Calculated properties

Within r²SCAN, CrB-type ZrAl is found to have a Vzz(Zr) of -8.36 ×10²¹ V/m², an asymmetry parameter of the electric field gradient at Zr of 0.58, an absolute value of eQV_zz/h at the zirconium nucleus of 35.6 MHz, a highest ν_NQR(Zr) of 10.1 MHz, a Vzz(Al) of 2.06 ×10²¹ V/m² and an asymmetry parameter of the electric field gradient at Al of 0.28.
Within r²SCAN, SrIrO3 (space group C2/c) is found to have a mean atoms-in-molecules (AIM) basin volume for Sr of 15.1 Å3, a mean atoms-in-molecules (AIM) basin volume for Ir of 12.1 Å3 and a mean atoms-in-molecules (AIM) basin volume for O of 11.4 Å3.
Rb3KBi2O5 (space group Cm) was studied in r2SCAN+SOC, where its energy separation of the spin-split valence bands equals 11 meV, its k-linear spin-splitting coefficient of the valence band equals 0.10 eV Å, its magnitude of the conduction-band spin splitting equals 140 meV and its conduction-band spin-splitting coefficient α equals 0.58 eV Å.
SrNpVO6 (space group P312) was studied in HSE, where its computed bandgap equals 2.4 eV.
Within r2SCAN+rVV10, K3MnPu2S6 (space group C2/m) is found to have an on-site magnetic moment m_Mn of 4.43 μ_B and an on-site magnetic moment m_Pu of 4.42 μ_B.
YAg2 (space group I4/mmm) was studied in r²SCAN, where its formation energy per atom equals -0.3 eV atom⁻¹. Experimentally, YAg2 (I4/mmm) has a formation enthalpy of -79.8 kJ/mol (high-temperature direct synthesis calorimetry).
Ca3NbAs3O (space group Pnma) was studied in HSE, where its computed bandgap equals 1.8 eV.
Sc2Ir (space group Pnma) was studied in r²SCAN, where its unscreened free-carrier plasma energy ħω_p equals 2.33 eV, its minimum unscreened plasma energy over polarizations equals 2.12 eV, its lowest volume plasmon energy Ep equals 12.44 eV, its total solar absorptance of an opaque surface equals 48 %, its T_vis of a 10 nm film equals 29 % and its hyperbolic bandwidth equals 0.00 eV.
AcSnH (space group Cmcm) was studied in r²SCAN, where its intensity reflection coefficient at 450 nm equals 45 %, its intensity reflection coefficient at 550 nm equals 42 %, its intensity reflection coefficient at 633 nm equals 43 % and its intensity reflection coefficient at 650 nm equals 43 %.
Within r²SCAN, HoMn12 (space group I-4m2) is found to have a first-neighbor distance r(Mn–Mn) of 2.51 Å and a first-neighbor distance r(Ho–Mn) of 3.12 Å.
MnRhAl2 (space group P4/mmm) was studied in r²SCAN, where its formation energy per atom equals -0.7 eV atom⁻¹.
Within r²SCAN, CsLiSO3·2H2O (space group Cm) is found to have a formation energy per atom of -1.5 eV atom⁻¹.
BeSnAsP (space group Cc) was studied in r²SCAN, where its As 4p-band center vs. VBM (occupied states) equals -2.93 eV, its per-atom electron population of the occupied P(3p) states equals 3.6 and its P 3p-band center vs. VBM (occupied states) equals -3.23 eV.
Ca5Si2O8(CO3) (space group P2_1/c) was studied in HSE, where its computed bandgap equals 6.4 eV.
Ag4Au3In2 (space group P-1) was studied in r²SCAN, where its absorption cross section per unit volume of a small sphere in water from 400 to 700 nm equals 18 μm²/μm³ and its absorption cross section per unit volume of a small sphere in water from 700 to 1350 nm equals 2.2 μm²/μm³.
Within r²SCAN, SrMgZn (space group P-62m) is found to have an on-site magnetic moment m_Sr of 0.03 μ_B.